Computed values

compound	space group	system	functional	volume per atom [A^3/atom]	expt.
NbMoAg2Al4	P-4m2, #115	-	GGA-PBEsol	15.8	-
SeO2	P4_2/mbc, #135	(001) in-plane biaxial strain of -3%	HSE06+D3(BJ)	13.6	unstrained SeO2 (P42/mbc): volume 14.58 Å³/atom (139 K, diffraction)